Calculated properties

We ran DFT (r2SCAN) on BiHo3O3 in C2/m, no. 12 (remark: 4f levels left out) and found that its theoretical band gap is 0.43 eV.
When norsethite BaMgC2O6 in R-3m, no. 166 is calculated with DFT (r2SCAN), the theoretical band gap is 4.74 eV.
We ran hybrid DFT (HSE06) on wurtzite MgSe in P63mc and found that its theoretical band gap is 3.68 eV. When MgSe (zincblende, F-43m) is measured, the band gap is 4.0 eV.
When Sn3GeTeS3 in Pmn21 is calculated with hybrid DFT (HSE06), the theoretical band gap is 1.06 eV.
When NiBa3O4 in Immm, no. 71 is calculated with r2SCAN+U+rVV10, the theoretical band gap is 2.23 eV.
When NiRaO3 in P6_3/mmc, no. 194 is calculated with r2SCAN+U, the theoretical band gap is 1.86 eV.
When ZrNaS2 in P6_3/mmc, no. 194 is calculated with DFT-PBE, the theoretical band gap is 0.00 eV.
We ran hybrid DFT (HSE06) on SrCdHfSnO6 in R3 and found that its theoretical band gap is 4.06 eV.
When AuGeAs in R3m, no. 160 is calculated with hybrid DFT (HSE06), the theoretical band gap is 0.98 eV.
We ran GW (G0W0@r2SCAN) on CaRh2O4 in Pnma and found that its theoretical band gap is 2.24 eV.
We ran hybrid DFT (HSE06) on CsBe2BO3F2 in R32, no. 155 and found that its theoretical band gap is 7.82 eV. In the lab, it shows an optical gap of 8.23 eV (UV absorption edge).
When YbLiCl3 in Cmcm, no. 63 is calculated with hybrid DFT (HSE06), the theoretical band gap is 3.54 eV.